DFT results

Ti3GeO8 [C222] was studied in DFT (r2SCAN), where its volume equals 11.2 Å³/atom.

Mg2V4O9 [C2/c] was studied in r²SCAN+U, where its largest atomic moment equals 1.45 μB, its magnetisation equals 0.00 T and its lead of parallel spins over the best other order equals -2.2 meV per magnetic atom.

Within derived from HSE06, and from the study of self-trapping (r²SCAN+rVV10, with the carrier's self-interaction removed), with any spin-orbit correction, barium squarate (BaC4O4) [I4/mcm] is found to have a calculated band gap, with any spin-orbit shift, less the depth of the self-trapped hole's level of 2.90 eV.

Within DFT (r2SCAN), Ca3Mg7Pt4 [C2/m] is found to have a net moment of 0.00 μB/atom.

Measurements on SnS2 (P-3m1) find a smallest direct gap of 2.88 eV (optical measurement). 4H-SnS2 [P63mc] was studied in vdW-DF-cx, where its calculated least direct gap equals 1.39 eV.

AgCuAl2Se4 [I-42m] was studied in DFT (r2SCAN), where its calculated band gap equals 1.10 eV.

Within DFT (r2SCAN), the (10-12) surface of La5Sb3 [P63/mcm] is found to have a surface energy of 0.76 J/m2.

Within DFT (r2SCAN), the (0001) surface of KLa12Ag3Ge4S28 [P3] (remark: perhaps lowered by a distortion) is found to have a surface energy of 0.69 J/m2.